DFT results

HSE06 predicts that Al4PtRu3 (Pmmm) (remark: without LO-TO splitting) has a highest-frequency Γ mode without LO–TO splitting of 359 cm^-1.

GGA-PBEsol predicts that CrTa2HfC4 (C2/m) (remark: without LO-TO splitting) has a highest-frequency Γ mode without LO–TO splitting of 742 cm^-1.

PET-MAD-S 1.6+D3(BJ) (machine-learned potential) predicts that C18H14O2S2 (P-1) (at 4 GPa) (remark: without LO-TO splitting) has a highest-frequency Γ mode without LO–TO splitting of 3236 cm^-1.

MACE-MPA-0 (machine-learned potential) gives La4Eu4Sb3As (Amm2) (remark: without LO-TO splitting) a highest-frequency Γ mode without LO–TO splitting of 124 cm^-1.

SevenNet-0 (machine-learned potential) predicts that Pd12TiSc3 (P-3m1) (remark: without LO-TO splitting) has a highest-frequency Γ mode without LO–TO splitting of 198 cm^-1.

MACE-MPA-0 (machine-learned potential) predicts that Ni3WV3Si5 (R3m) (remark: without LO-TO splitting) has a highest-frequency Γ mode without LO–TO splitting of 373 cm^-1.

WC gives CdZrN2 (I41/amd) (remark: without LO-TO splitting) a highest-frequency Γ mode without LO–TO splitting of 507 cm^-1.

LDA gives InBAsSb (P4/mmm) (remark: without LO-TO splitting) a highest-frequency Γ mode without LO–TO splitting of 230 cm^-1.

GGA-PBEsol predicts that ZnMgSSe (R3m) (remark: without LO-TO splitting) has a highest-frequency Γ mode without LO–TO splitting of 346 cm^-1.

SevenNet-l3i5 (machine-learned potential) gives InAgAu2 (I4/mmm) (remark: without LO-TO splitting) a highest-frequency Γ mode without LO–TO splitting of 125 cm^-1.

rVV10 predicts that WTaHf2S8 (P3m1) (remark: without LO-TO splitting) has a highest-frequency Γ mode without LO–TO splitting of 343 cm^-1.

rVV10 gives Ca4PdCuZn2 (P-6m2) (remark: without LO-TO splitting) a highest-frequency Γ mode without LO–TO splitting of 208 cm^-1.

MACE-MPA-0 (machine-learned potential) gives HgCd2S2Te (Imm2) (remark: without LO-TO splitting) a highest-frequency Γ mode without LO–TO splitting of 244 cm^-1.

BEEF-vdW predicts that PtMnSe4 (C2/m) (remark: doubtful: it relaxed to a cell whose proportions differ from the given one's by over 8%; without LO-TO splitting) has a highest-frequency Γ mode without LO–TO splitting of 253 cm^-1.

GGA-PBEsol gives Sc4GeSe3 (Cmmm) (remark: without LO-TO splitting) a highest-frequency Γ mode without LO–TO splitting of 260 cm^-1.

PET-OMAD-S+D3(BJ) (machine-learned potential) gives hexagonal K3Bi (P63/mmc) (at 2 GPa) (remark: without LO-TO splitting) a highest-frequency Γ mode without LO–TO splitting of 164 cm^-1.

r²SCAN+D4 predicts that ULi6O6 (R-3m) (+1% biaxial strain in the (0001) plane) (remark: without LO-TO splitting) has a highest-frequency Γ mode without LO–TO splitting of 716 cm^-1.

rVV10 gives C28F14S2 (P-1) (remark: without LO-TO splitting) a highest-frequency Γ mode without LO–TO splitting of 1622 cm^-1.

When unstrained As (R-3m) is measured, the highest zone-centre phonon is 257 cm⁻¹ (A1g mode, crystalline arsenic, Raman). vdW-DF3-opt2 gives gray As (R-3m) (-1% uniaxial strain along [1-100]) (remark: without LO-TO splitting) a highest-frequency Γ mode without LO–TO splitting of 244 cm^-1.

PET-OMat-S (machine-learned potential) predicts that Ni4Pt4MnFe (P4mm) (remark: not the ground state; without LO-TO splitting) has a highest-frequency Γ mode without LO–TO splitting of 272 cm^-1.

MACE-MPA-0 (machine-learned potential) predicts that TlPd2La2 (P4/mbm) (remark: without LO-TO splitting) has a highest-frequency Γ mode without LO–TO splitting of 119 cm^-1.

PET-OMat-S (machine-learned potential) gives CrMn2AuN (P4/mmm) (remark: without LO-TO splitting) a highest-frequency Γ mode without LO–TO splitting of 584 cm^-1.

PET-OMat-S (machine-learned potential) predicts that Zr3Pt (Cmcm) (remark: without LO-TO splitting) has a highest-frequency Γ mode without LO–TO splitting of 211 cm^-1.

MACE-MPA-0 (machine-learned potential) predicts that PbGeAs2 (I-42d) (remark: doubtful: it relaxed to a cell whose proportions differ from the given one's by over 8%; without LO-TO splitting) has a highest-frequency Γ mode without LO–TO splitting of 241 cm^-1.

HSE06 predicts that InGe2 (I4/mmm) (remark: doubtful: it relaxed to a cell whose proportions differ from the given one's by over 8%; without LO-TO splitting) has a highest-frequency Γ mode without LO–TO splitting of 122 cm^-1.

Experimentally, COS (R3m) has a highest zone-centre phonon of 2004 cm⁻¹ (film, 65 K, infrared transmission at normal incidence). r²SCAN+D3(BJ) predicts that COS (R3m) (remark: without LO-TO splitting) has a highest-frequency Γ mode without LO–TO splitting of 2055 cm^-1.

In the lab, CO2 (alpha-CO2 (cubic), Pa-3) shows a highest zone-centre phonon of 2344 cm⁻¹ (film, 65 K, infrared transmission spectroscopy). CHGNet 0.3.0+D3(BJ) (machine-learned potential) predicts that CO2 (Pbcn) (remark: without LO-TO splitting) has a highest-frequency Γ mode without LO–TO splitting of 2320 cm^-1.

SevenNet-0 (machine-learned potential) predicts that Sn2PbSrK2O7 (P3) (remark: without LO-TO splitting) has a highest-frequency Γ mode without LO–TO splitting of 747 cm^-1.

MACE-MPA-0 (machine-learned potential) predicts that PbGe3O8 (C2/m) (remark: without LO-TO splitting) has a highest-frequency Γ mode without LO–TO splitting of 705 cm^-1.

GGA-PBEsol predicts that Ga6CoLa (P4/mmm) (remark: without LO-TO splitting) has a highest-frequency Γ mode without LO–TO splitting of 265 cm^-1.

r²SCAN predicts that SnNiMn (F-43m) (remark: without LO-TO splitting) has a highest-frequency Γ mode without LO–TO splitting of 220 cm^-1.

PET-OMat-S (machine-learned potential) gives Co4Ru4Si3Ge (Pm) (remark: without LO-TO splitting) a highest-frequency Γ mode without LO–TO splitting of 385 cm^-1.